First-principles data

When Al6P5N (P31m) is calculated with PBEsol, the static dielectric constant is 11.4. We ran vdW-DF-cx on hexagonal AgCu2Sn (P-6m2, hexagonal) and found that its volume is 17.5 Å³ per atom. When SnSi3 (P3m1) (on the lattice of GeSi3) is calculated with PBE, the density of states within about 0.2 eV of the Fermi level is 0.098 states/eV per atom. We ran MACE-MPA-0 (machine-learned potential) on cubic Au2HfSn (Fm-3m, cubic) (remark: without LO-TO splitting) and found that its highest zone-center phonon is 108 cm⁻¹. We ran PBEsol on tetragonal barium tungstate (BaWO4) (I4_1/a, tetragonal) (keeping the PbWO4 lattice) and found that its mean distance to the nearest neighbour is 1.925 Å and its mean distance from the Ba site to its 8 nearest neighbours is 2.619 Å. We ran WC on trigonal ordered Ga0.5Al0.5As (P3m1, trigonal) (+1.2% [0001] uniaxial strain) and found that its calculated band gap is 0.59 eV. When LiBO2 (I-42d) (+0.75% biaxial strain in the (001) plane) is calculated with PBEsol, the elastic constant C33 is 219.2 GPa, the elastic constant C44 is 161.8 GPa, the energy relative to the unstrained cell is 0.530 meV/atom, the mean in-plane stress, positive in tension is 1.659 GPa, the Poisson's ratio (Hill average) is 0.213 and the longitudinal speed of sound in a polycrystal is 10.40 km/s. We ran PBEsol on calcite-type indium borate and found that its lattice constant a is 4.856 Å, its lattice constant c is 15.45 Å, its density is 5.484 g/cm³ and its mean distance to the nearest neighbour is 1.540 Å. When it is measured, a = 4.823, c = 15.456 Å (calcite type). We ran r2SCAN on cubic lutetium dihydride (P = 8 GPa) and found that its electron-phonon coupling constant λ is 0.307 and its electrons' mean free path at 300 K is 11.25 nm. When rhombohedral sodium yttrium oxide (NaYO2) (R-3m, rhombohedral) is calculated with PBEsol, the volume is 13.7 Å³ per atom. In experiments on NaYO2 (C2/c), the volume is 13.62 Å³/atom (diffraction). We ran r2SCAN on rock-salt lanthanum phosphide (+1.5% [001] uniaxial strain, lateral dimensions fixed) (remark: doubtful: the gap is so narrow that the bands may be crossed or inverted) and found that its calculated band gap is 0.13 eV. When rhombohedral ordered AlAs0.5P0.5 (R-3m, rhombohedral) is calculated with PBE, the lowest optical phonon at the zone centre (negative if imaginary) is 130.9 cm⁻¹. We ran PBEsol on Na2LiRh3O6 (C2/m) and found that its density is 6.142 g/cm³, its mean distance to the nearest neighbour is 2.111 Å, its lattice constant a is 5.374 Å, its lattice constant b is 9.302 Å, its lattice constant c is 5.267 Å and its β of the conventional cell is 110.0 °. When tetragonal ordered Sc0.5Ga0.5N (P-4m2, tetragonal) (keeping the ScAlN2 lattice) is calculated with HSE06, the calculated smallest direct gap is 4.317 eV. We ran HSE06@PBE on rhombohedral ordered Mg0.5Zn0.5O (R-3m, rhombohedral) and found that its calculated band gap is 4.47 eV. When Mg0.5Zn0.5O (alloy) is measured, the band gap is 4.5 eV (film, metastable solid solution). When trigonal CNbTa (P3m1, trigonal) is calculated with SevenNet-l3i5 (machine-learned potential) (remark: without LO-TO splitting), the highest zone-center phonon is 653 cm⁻¹.